Computed values

formula & symmetry & system & theory & remark & result & experiment \\
\hline
LaMn2Si2 (lanthanum manganese silicide) & I4/mmm, tetragonal & biaxially strained by +1.5% in the (001) plane & revPBE & - & DOS near E_F (about ±0.2 eV) 0.582 states/eV per atom; spin polarisation of the electronic states near the Fermi level -15.40 %; maximum atom-resolved spin moment 1.891 μB & unstrained LaMn2Si2 (I4/mmm): ordered moment = 2.74 μB (for Mn, 4.2 K, neutron powder diffraction) \\
SnCdSe2 (tin cadmium selenide) & P4/mmm, tetragonal & under uniaxial strain of +2.4% in the [001] direction & MS2 & doubtful: the differences between the cells may be largely numerical noise or rounding & DOS near E_F (about ±0.2 eV) 0.197 states/eV per atom & - \\
HfNi2Si2 (hafnium nickel silicide) & I4/mmm, tetragonal & under uniaxial strain of +1% in the [001] direction & PW91 & - & DOS near E_F (about ±0.2 eV) 0.542 states/eV per atom & - \\
HfTa2WC4 & R3m & - & PBEsol & - & DOS near E_F (about ±0.2 eV) 0.302 states/eV per atom & - \\
BaSrHgP2 & P3m1 & - & LDA & - & DOS near E_F (about ±0.2 eV) 0.107 states/eV per atom & - \\
MoReS2Se2 & P-6m2, hexagonal & biaxially strained by +2.4% in the (0001) plane & r²SCAN & - & DOS near E_F (about ±0.2 eV) 0.523 states/eV per atom & - \\
PbSnSe2Te & R3m & - & LDA & - & DOS near E_F (about ±0.2 eV) 0.410 states/eV per atom & - \\
CsCl-type TiRu & - & external pressure of 4 GPa & PBEsol+SOC & - & DOS near E_F (about ±0.2 eV) 0.260 states/eV per atom; mean Fermi speed 7.015 10⁵ m/s & - \\
Mg-Ni-Ga compound Mg2Ni3Ga & R-3m, rhombohedral & under uniaxial strain of +3% in the [1-100] direction & LDA & - & DOS near E_F (about ±0.2 eV) 0.456 states/eV per atom; E(ε) − E(0) 6.859 meV/atom; uniaxial stress (+ tensile, − compressive) 5.550 GPa & - \\
Y-Ga-Pb compound YGaPb & P-62m, hexagonal & - & PBEsol & doubtful & DOS near E_F (about ±0.2 eV) 0.526 states/eV per atom & - \\
ferrite (elemental iron) & - & external pressure of 6 GPa & RPBE & - & DOS near E_F (about ±0.2 eV) 0.958 states/eV per atom; mean Fermi speed 3.940 10⁵ m/s; spin polarisation of the electronic states near the Fermi level 45.52 %; maximum atom-resolved spin moment 2.213 μB; direction-averaged Drude plasma frequency 6.669 eV; orientation-averaged ρλ product 5.476 10⁻¹⁶ Ω m² & Fe (Im-3m) at ambient pressure: plasma energy = 3.94 eV (from infrared Drude fit, optical); Fe (α, Im-3m) at ambient pressure: ordered moment = 2.175 μB (for Fe, 300 K, spin moment) \\
Cu-Pd-Ni-Sn compound Cu4PdNiSn2 & Pmm2, orthorhombic & - & LDA & - & DOS near E_F (about ±0.2 eV) 0.392 states/eV per atom & - \\
AlSb & Cm & started as Cm & r²SCAN & - & DOS near E_F (about ±0.2 eV) 0.432 states/eV per atom & - \\
Co-Ni-Pt compound CoNi2Pt & P2/m, monoclinic & keeping the CoNi2Cu lattice & PBEsol & - & DOS near E_F (about ±0.2 eV) 1.198 states/eV per atom; mean Fermi speed 2.929 10⁵ m/s; spin polarisation of the electronic states near the Fermi level -64.30 %; maximum atom-resolved spin moment 1.629 μB & - \\
SnReTe4 (tin rhenium telluride) & P2/m, monoclinic & - & r²SCAN & - & DOS near E_F (about ±0.2 eV) 0.439 states/eV per atom & - \\
WTeO6 & - & 2D form & PBEsol & doubtful & DOS near E_F (about ±0.2 eV) 0.221 states/eV per atom & - \\
CaCu5-type LaCo5 & - & - & r²SCAN & - & DOS near E_F (about ±0.2 eV) 1.274 states/eV per atom; spin polarisation of the electronic states near the Fermi level -75.91 %; maximum atom-resolved spin moment 1.860 μB & ordered moment = 1.76 μB (for Co, 293 K, time-of-flight neutron powder diffraction) \\
TaZrS4 (tantalum zirconium sulfide) & P2/m, monoclinic & - & rev-vdW-DF2 & - & DOS near E_F (about ±0.2 eV) 0.352 states/eV per atom & - \\
Ag-Cd-Pb compound Ag2CdPb & Fm-3m, cubic & keeping the Li2CdPb lattice & LDA & - & DOS near E_F (about ±0.2 eV) 0.303 states/eV per atom; mean Fermi speed 11.19 10⁵ m/s & - \\
Ag-In compound Ag3In & P-3m1, trigonal & - & PBEsol & doubtful & DOS near E_F (about ±0.2 eV) 0.259 states/eV per atom; mean Fermi speed 11.82 10⁵ m/s & - \\
HfRuN2 (hafnium ruthenium nitride) & P3m1, trigonal & keeping the HfNbN2 lattice & LDA & doubtful: the cells may differ in a second way, such as a distortion that only some of them made, so their differences needn't come from the stated change & DOS near E_F (about ±0.2 eV) 0.226 states/eV per atom & - \\
SbBN2 & P3m1, trigonal & - & PW91 & - & DOS near E_F (about ±0.2 eV) 0.232 states/eV per atom; mean Fermi speed 4.406 10⁵ m/s & - \\
Ni3Sb (nickel antimonide) & Pm-3m, cubic & - & PBE & - & DOS near E_F (about ±0.2 eV) 0.926 states/eV per atom; mean Fermi speed 2.537 10⁵ m/s; G_H 59.35 GPa; Hill Young's modulus E_H 158.6 GPa; elastic constant C11 233.7 GPa; elastic constant C12 125.6 GPa & - \\
Heusler TiRu2Al & - & - & PBEsol & - & DOS near E_F (about ±0.2 eV) 0.879 states/eV per atom; mean Fermi speed 3.428 10⁵ m/s; G_H 100.5 GPa; Hill Young's modulus E_H 263.0 GPa; elastic constant C11 359.6 GPa; elastic constant C12 163.0 GPa & - \\